Task: estimate the PET-OMAD-S (machine-learned potential) result for monoclinic PbSnSSe (P2₁/m, No. 11).
Answer: cell volume per atom 26.0 A^3/atom

Q: What does PET-OMAD-S+D3(BJ) (machine-learned potential) give for monoclinic BiTe₂ (C2/m, No. 12)?
A: The cell volume per atom is 30.4 A^3/atom.

Q: What does r2SCAN give for ScInN2 (P4/mmm)?
A: The cell volume per atom is 12.1 A^3/atom.

Task: estimate the PET-OMAD-S (machine-learned potential) result for Cu2O (Pn-3m).
Answer: cell volume per atom 12.6 A^3/atom
When it is measured, the volume is 12.96 Å³/atom (diffraction).